DFT results

Compound & Space group & Case & observed & Functional & Result \\
\hline
monoclinic Ag1 As1 Ba1 Te3 & P2$_1$/m & (110) surface plane, 11.6 Å thick layer & - & rev-vdW-DF2 & theoretical lowest direct bandgap 0.931 eV \\
orthorhombic La2 N3 O1 Ta1 & Immm & (100) surface plane, 7.9 Å thick layer & - & DFT-LDA & theoretical lowest direct bandgap 1.006 eV \\
tetragonal K3 O4 V1 & I$\bar{4}$2m & (100) surface plane, 8.3 Å thick layer & - & HISS & theoretical lowest direct bandgap 4.674 eV \\
Rb5Au3O2 & Pbam & (100) surface, 14.6 Å film & - & DFT (PBEsol) & theoretical lowest direct bandgap 0.718 eV \\
monoclinic Bi1 O6 Sc1 Sr2 & P2$_1$/c & (010) surface plane, 5.8 Å thick layer & - & hybrid DFT (HSE06) & theoretical lowest direct bandgap 3.064 eV \\
rhombohedral Br3 Cs1 Sr1 & R3c & (11$\bar{2}$0) surface plane, 8.4 Å thick layer & - & hybrid DFT (HSE06) & theoretical lowest direct bandgap 5.376 eV \\
M-YTaO$_4$ & C2/c & (110) surface plane, 9.5 Å thick layer & bulk YTaO4 (C2/c): band gap 5.0 eV (transmittance) & OFR2 & theoretical lowest direct bandgap 4.002 eV \\
Ga2PSb & Cm & - & - & GW (G0W0@PBE) & theoretical lowest direct bandgap 1.074 eV \\
CaOBr & C2/m & sheet, 2 layers & - & HSE06+D3 & theoretical lowest direct bandgap 5.129 eV; hole effective mass (harmonic mean over directions) 0.814 mₑ \\
tetragonal Rb2 Sn1 Sr1 Te4 & I$\bar{4}$2m & - & - & rev-vdW-DF2 & theoretical lowest direct bandgap 1.219 eV \\
orthorhombic Ca2 N3 P1 & Cmce & (001) surface plane, 16.8 Å thick layer & - & hybrid DFT (HSE06) & theoretical lowest direct bandgap 3.488 eV \\
orthorhombic Bi1 O8 Sb1 Sc2 & Cmmm & (010) surface plane, 6.9 Å thick layer & - & r2SCAN+D3(BJ)-ATM & theoretical lowest direct bandgap 1.550 eV \\
monoclinic As1 Ga4 N1 P2 & Cm & (010) surface plane, 9.3 Å thick layer & - & r2SCAN+D4 & theoretical lowest direct bandgap 1.400 eV \\
orthorhombic Ag1 S1 Se2 Sr1 Y1 & Cmcm & - & - & hybrid DFT (HSE06) & theoretical lowest direct bandgap 2.662 eV \\
RuSnSe & P21/c & (100) surface, 11.8 Å film & - & hybrid DFT (HSE06) & theoretical lowest direct bandgap 0.196 eV \\
orthorhombic Cd1 K2 O2 & Pbcn & - & - & hybrid DFT (HSE06) & theoretical lowest direct bandgap 2.742 eV \\